First-principles data

r2SCAN+rVV10 predicts that the (100) surface of antiperovskite Ba3SnO in Pm-3m (ending in half a plane of Ba2O over BaSn) has a tensile surface stress averaged over directions of 0.9 N/m.
DFT-r2SCAN gives SrSiO3 in P-1 a formation energy of -3.25 eV/atom. As measured, SrSiO3 (C2/c) has a formation enthalpy of -1633 kJ/mol (298 K, Kubaschewski's thermochemical tables).
r2SCAN with HSE06 band edges gives a La-site vacancy (V(La)) in GaLaSrO4 in I4mm a transition level above valence band (+1/0) of 0.87 eV, a transition level below conduction band (+1/0) of 3.91 eV, a transition level above valence band (-2/-3) of 1.63 eV and a transition level below conduction band (-2/-3) of 3.15 eV.
DFT-r2SCAN gives a random alloy of Mn0.5Fe0.5Sn2 in I4/mcm a mean nearest neighbour distances (Mn–Mn) of 2.76 Å, a mean nearest neighbour distances (Mn–Fe) of 2.72 Å, a mean nearest neighbour distances (Mn–Sn) of 2.86 Å, a mean nearest neighbour distances (Fe–Fe) of 2.68 Å and a mean nearest neighbour distances (Fe–Sn) of 2.83 Å.